Simulation summary

Mn3 O8 Ti1 (R-3m, no. 166) was studied in r²SCAN+U+rVV10, where its energy above the convex hull equals 122 meV per atom and its mass per unit volume equals 4.42 g cm⁻³. Experiment gives CuC3N7H4 (P-1) a volume of 11.46 Å³/atom (173 K, diffraction). CuC3N7H4 (P-1, no. 2) was studied in r²SCAN+rVV10, where its atomic volume equals 10.8 A^3/atom. Ge1 Hg1 I4 (C2/m, no. 12) was studied in r²SCAN+rVV10, where its E_f equals -0.29 eV atom⁻¹. Nb3Ir2Pt (P4/mmm) was studied in r2SCAN, where its bulk modulus equals 264 GPa.